Simulation summary

Hg3Cd3SSe5 (Cm, #8) was studied in Stillinger-Weber (force field) (remark: without LO-TO splitting), where its highest zone-center phonon equals 354 cm-1. Within r2SCAN meta-GGA, PdYbAs (P-62m, #189) (P = 4 GPa) (remark: doubtful: the pseudopotential, basis or grid may have caused an error) is found to have a lattice constant a of 6.741 Å, a lattice constant c of 4.148 Å, a density of 10.81 g/cm³, a mean distance to the nearest neighbour of 2.696 Å, a shortest distance from Pd to its first shell of neighbours of 2.614 Å and a longest distance from Pd to its first shell of neighbours of 3.231 Å. Experimentally, PdYbAs (hexagonal ZrNiAl-type, P-62m) at ambient pressure has a = 6.963, c = 3.917 Å (4 K, powder neutron diffraction). Within GAM, CrP2Se6 (R3, #146) ((0001) plane strained biaxially by +3%, remaining dimensions unchanged) is found to have a magnetic moment of 0.22 μB/atom. Within HSE06+D3, C18H10F6 (P-1) (at 4 GPa) is found to have a calculated band gap of 1.72 eV. Within r2SCAN meta-GGA, Zn3Hg3Se5Te (P3m1, #156) is found to have a lowest optical phonon at the zone centre (negative if imaginary) of 15.30 cm⁻¹. Ti4ZnCaO8 (Amm2, #38) was studied in HSE06 hybrid DFT (remark: doubtful), where its calculated band gap equals 0.91 eV. AlCoLa2O6 (R-3, #148) was studied in MACE-MPA-0 (machine-learned potential) (remark: without LO-TO splitting), where its highest zone-center phonon equals 515 cm-1. Within AM05+SOC, MnNi2As (P4/mmm) (-1.6% biaxial strain in the (001) plane) is found to have a density of states within about 0.4 eV of the Fermi level of 0.604 states/eV per atom, a largest spin moment on one atom of 2.750 μB and a largest orbital moment on one atom, in size of 0.021 μB. Al6Co5 (Immm, #71) was studied in DFT-LDA, where its calculated band gap equals 0.00 eV. 2H-WSe2 (sheared by +3.38% between the [11-20] and [1-100] axes) was studied in HSE06 hybrid DFT, where its calculated smallest direct gap equals 1.925 eV. Measurements on WSe2 (P63/mmc) find a smallest direct gap of 1.69 eV (as the energy of the A exciton, extrapolated to 0 K, by reflectance contrast spectroscopy, on a flake 20 nm thick). Within r2SCAN meta-GGA, WYAs3 (P21/m, #11) (-0.5% equibiaxial strain in (001)) is found to have a volume of 30.0 Å³/atom. Ga2Co2Yb (I4/mmm, #139) (-1% equibiaxial strain in (001)) was studied in DFT (PBEsol) (remark: doubtful: the average over energy may be far from the value at the Fermi level itself, and can even change the other way), where its density of states within about 0.2 eV of the Fermi level equals 2.088 states/eV per atom. IrO3 (R-3c) was studied in r2SCAN meta-GGA, where its lattice constant a equals 4.826 Å, its lattice constant c equals 12.78 Å, its density equals 9.281 g/cm³ and its mean distance to the nearest neighbour equals 1.916 Å. Ag4SiGeS6 (P1, #1) (uniaxially strained by +1% along [100]) was studied in r2SCAN meta-GGA, where its longest distance from S to its first shell of neighbours equals 2.620 Å and its mean transverse strain equals -0.335 %. Within HSE06+D3, BCl3 (P63/m) (at 8 GPa) is found to have an elastic constant C33 of 66.21 GPa, an elastic constant C44 of 11.92 GPa and a Poisson's ratio (Hill average) of 0.303. BaCuZn3 (Pm-3m) was studied in SG4, where its formation energy equals -0.03 eV/atom. Within DFT (PBEsol), Cu3AgCo2 (P4/mmm, #123) (remark: doubtful: the cell is unstable against strain in DFT) is found to have a shear modulus (Hill average) of 58.80 GPa, a Young's modulus (Hill average) of 158.3 GPa, an elastic constant C11 of 282.9 GPa, an elastic constant C12 of 100.8 GPa, an elastic constant C13 of 148.7 GPa and an elastic constant C33 of 192.8 GPa. Al3NiRu2U3 (P-62m, #189) was studied in r2SCAN meta-GGA (remark: doubtful), where its formation energy equals -0.47 eV/atom. Within DFT (PBEsol), MgLi2SiS2Te2 (C2, #5) is found to have a hole mass (harmonic mean over directions) of 1.505 m_e, a shear modulus (Hill average) of 13.56 GPa, a Young's modulus (Hill average) of 36.22 GPa, a Poisson's ratio (Hill average) of 0.335 and a longitudinal speed of sound in a polycrystal of 4.072 km/s. Within DFT (PBEsol), CrTa2Ge3C6 (P3m1, #156) is found to have a bulk modulus of 188 GPa. Within r2SCAN+rVV10, PdFeSe4 (C2/m, #12) (↑↑↓) is found to have a calculated band gap of 0.00 eV. Within MS0, Pd4AuLu (F-43m, #216) is found to have a formation energy of -0.59 eV/atom. Within PET-OMat-S (machine-learned potential), MoZr2Ca (P4/mmm, #123) (remark: without LO-TO splitting) is found to have a highest zone-center phonon of 191 cm-1. Within r2SCAN+D3(BJ), VW3S6Se2 (P3m1, #156) (P = 1 GPa) is found to have a density of states within about 0.4 eV of the Fermi level of 0.089 states/eV per atom, a spin polarisation near the Fermi level of -50.60 % and a largest spin moment on one atom of 0.871 μB.